First-principles data

compound; symmetry; system; functional; remark; result; measured
C22H15Cl2O6P; P1, triclinic; -; rVV10; -; volume 11 Å³ per atom; volume = 11.67 Å³/atom (293 K, diffraction)
Ge2 Pb1 Si1; Amm2, orthorhombic; +1.6% uniaxial strain along [100], other dimensions held; PET-OMat-S (machine-learned potential); -; "energy relative to the unstrained cell 1.802 meV/atom; uniaxial stress, positive in tension 1.333 GPa"; -
F8 Mg1 O2 V2; C2/m, monoclinic; +2% biaxial strain in the (001) plane; HSE06+D3; -; "lattice constant a 8.692 Å; lattice constant b 6.538 Å; lattice constant c 7.550 Å; density 2.711 g/cm³; mean distance to the nearest neighbour 1.755 Å; shortest distance from O to its first shell of neighbours 1.544 Å"; -
Ag1 F6 Ru1; P-31c, trigonal; at 10 GPa; PBEsol+DMFT; -; "largest lasting moment of a d shell in the paramagnet 2.639 μB; largest instantaneous moment of a d shell 2.845 μB"; -
Au4 Sc4 Se1 Te7; R3m, rhombohedral; -; r²SCANh; doubtful; calculated band gap 0.7 eV; -
Cd3Zn2Te5; I-4m2; -; TASK; -; mean electron mass 0.14 electron masses; -
B1 Ga1 In3 Sb5; R3m, rhombohedral; -3% uniaxial strain along [0001], other dimensions held; r²SCAN; -; "mean distance to the nearest neighbour 2.605 Å; shortest distance from In to its first shell of neighbours 2.742 Å; longest distance from In to its first shell of neighbours 2.773 Å"; -
ordered SnSe0.5Te0.5; Cm, monoclinic; -; HSE06; -; "onset of strong absorption (10 per μm) 1.467 eV; reflectance at 589 nm 52.42 %; refractive index at 589 nm 5.439; extinction coefficient at 589 nm 2.064; refractive index at 193 nm 0.944; extinction coefficient at 193 nm 2.122"; -
Mg4 Mo3 N8 W1; Imm2, orthorhombic; -; PBEsol; -; mean electron mass 0.59 electron masses; -
Mn3FePdNi3; P4mm; -; MACE-MPA-0 (machine-learned potential); doubtful: it relaxed to a cell whose proportions differ from the given one's by over 8%; volume 13 Å³ per atom; -
Ba1 Cd1 Pt1; P4/nmm, tetragonal; +1.2% biaxial strain in the (001) plane; r²SCAN; -; volume 28 Å³ per atom; -
MnCo3Pt2Ni2; P-4m2; at 4 GPa; r²SCAN; -; volume 12 Å³ per atom; -
Al1 Mo5; Cmmm, orthorhombic; +1.5% biaxial strain in the (010) plane; HSE06; -; calculated band gap 0.0 eV; -
La3 Mg3 Ni1 Pt2; P-62m, hexagonal; -; PET-OMat-S (machine-learned potential); -; energy of formation -0.7 eV per atom; -
Gd1 Na1 S2; R-3m, rhombohedral; -; revPBE0; -; net moment 1.8 μB per atom; saturation moment per atom = 1.8 μB (powder, 0.5 K, SQUID magnetometry)
Ag2 Ga1 Sb1 Te4; C2, monoclinic; -; PBEsol; -; energy relative to the Fmm2 order 11.54 meV/atom; -